Simulation summary

| crystal | symmetry | case | functional | remark | result | experimental value |
|---|---|---|---|---|---|---|
| orthorhombic ordered Hf0.5Ti0.5Si | Cmmm | - | PBE | - | atomic volume 16.2 Å³ per atom | - |
| orthorhombic Cs2O | Pnnm | - | r²SCAN | - | atomic volume 32.8 Å³ per atom | Cs2O (R-3m): volume 33.10 Å³/atom (diffraction) |
| Sc3AlN4 | Pmmm | -0.75% biaxial strain in the (100) plane | PBEsol | - | atomic volume 10.4 Å³ per atom | - |
| monoclinic LiCrO2 | C2/m | - | optB86b-vdW | - | maximum spin magnetic moment on a single atom 2.685 μ_B | LiCrO2 (R-3m): ordered moment 2.68 μB (for Cr, neutron diffraction) |
| monoclinic Cs4As3Cl3 | Cm | - | PBEsol | - | d_avg (As site to first-shell neighbours) 2.297 Å | - |
| La2FeNiGa4 | Amm2 | +1.2% biaxial strain in the (001) plane | PET-OMat-S (machine-learned potential) | - | strain energy per atom 2.225 meV atom⁻¹; mean biaxial stress (tension positive) 1.435 GPa | - |
| trigonal Ge2Sc2Te5 | P-3m1 | uniaxial strain ∥ [1-100]: +2% | rVV10 | doubtful | electron band mass 0.48 m_e | - |
| PdCoOS | R3m | - | r²SCAN | - | Fermi-surface average of v_F 4.244 10⁵ m/s | - |
| VSSe | - | two-dimensional (2D) nanosheet, biaxial in-plane strain ε = -1% | r²SCAN | - | computed energy band gap 0.53 eV | - |
| Na2CaSe2 | Ibam | - | PET-OMat-S+D3(BJ) (machine-learned potential) | - | E_f -1.31 eV/atom | - |
| W2CoPt | Pmm2 | at 8 GPa | r²SCAN | - | DOS near E_F (about ±0.2 eV) 0.504 states/eV per atom; Fermi-surface average of v_F 5.028 10⁵ m/s | - |
| FeSi-type RuGe | - | +1.5% (001) biaxial strain | PBEsol | - | lowest ω_opt(Γ) (< 0 if imaginary) 112.2 1/cm | - |
| cubic ZrPtSi | F-43m | -1.5% biaxial strain parallel to (001), zero out-of-plane strain | PET-MAD-S 1.6+D3(BJ) (machine-learned potential) | without LO-TO splitting | highest phonon wavenumber at q = 0 (without LO–TO splitting) 299 1/cm | - |
| orthorhombic MnZn3SeTe3 | Amm2 | - | BLYP | - | electron band mass 1.23 m_e | - |
| trigonal Ag3Cu4Al3 | P3m1 | - | LAK | doubtful | DOS near E_F (about ±0.2 eV) 0.190 states/eV per atom | - |
| monoclinic Li5ZrP3 | C2/c | - | PBE | - | E_f -0.82 eV/atom | - |
| wurtzite AlSb | - | - | PET-OMAD-S (machine-learned potential) | - | energy relative to zinc blende 3.36 meV atom⁻¹ | - |
| tetragonal Ga2O3 | P-4m2 | - | LDA+U | - | DOS near E_F (about ±0.2 eV) 0.152 states/eV per atom | - |
| hexagonal CrNiSb | P-62m | +1% biaxial strain parallel to (0001), zero out-of-plane strain | PBEsol | - | computed energy band gap 0.00 eV | - |
| Co2ZrTiO6 | R3 | - | rigid-ion Morse (force field) | without LO-TO splitting | highest phonon wavenumber at q = 0 (without LO–TO splitting) 788 1/cm | - |
| CuPt-ordered GaAlAs2 | R3m | -3% uniaxial strain along [1-100] | HSE06@PBE | - | computed energy band gap 1.28 eV | - |
| trigonal PbMgSSe | P3m1 | - | PBE | - | electron band mass 0.75 m_e | - |
| rhombohedral InGaO3 | R32 | - | SevenNet-l3i5 (machine-learned potential) | without LO-TO splitting | highest phonon wavenumber at q = 0 (without LO–TO splitting) 605 1/cm | - |
| monoclinic HfGeSi2O8 | P2 | - | PBEsol | - | relative energy E_rel (reference: C222 ordering) -10.53 meV atom⁻¹ | - |
| paramelaconite (Cu4O3) | - | -1.5% (001) biaxial strain | PET-OMat-S (machine-learned potential) | - | strain energy per atom 1.843 meV atom⁻¹; mean biaxial stress (tension positive) -1.590 GPa | - |
| orthorhombic Eu2Ru3Ge2Si3 | Ibam | - | PBE+U | - | net spin moment 0.00 μB per atom | - |
| tetragonal ordered CaTe0.5Se0.5 | P4mm | ordered, space group P4mm, 33% unlike pairs | LDA (VWN) | doubtful: it includes the strain energy of another functional's geometry | relative energy E_rel (reference: P4/nmm ordering) 5.122 meV atom⁻¹ | - |
| orthorhombic ordered NiIn1.5Al0.5 | Cmmm | - | PET-OMat-S (machine-learned potential) | - | Hill shear modulus 32.85 GPa; VRH Young's modulus 86.77 GPa; Poisson's ratio from the Hill-averaged bulk and shear moduli 0.321; longitudinal sound velocity v_l (polycrystalline) 4.173 km/s; v_t (polycrystal) 2.144 km/s; Debye temperature from elastic wave velocities 268.2 K | - |
| rhombohedral ordered CdSe0.25Te0.75 | R3m | - | PBE0 | - | computed energy band gap 1.66 eV | - |
| trigonal Hf2Ta2TiSe10 | P3m1 | - | vdW-DF-cx | - | E_f -1.10 eV/atom | - |
| orthorhombic Ni2SiAs | Pmn21 | - | LDA | - | atomic volume 12.4 Å³ per atom | - |
| h-BN | - | +2.4% (0001) biaxial strain | r²SCAN | doubtful | hole effective mass m_h* harmonically averaged over directions 1.011 m_e | - |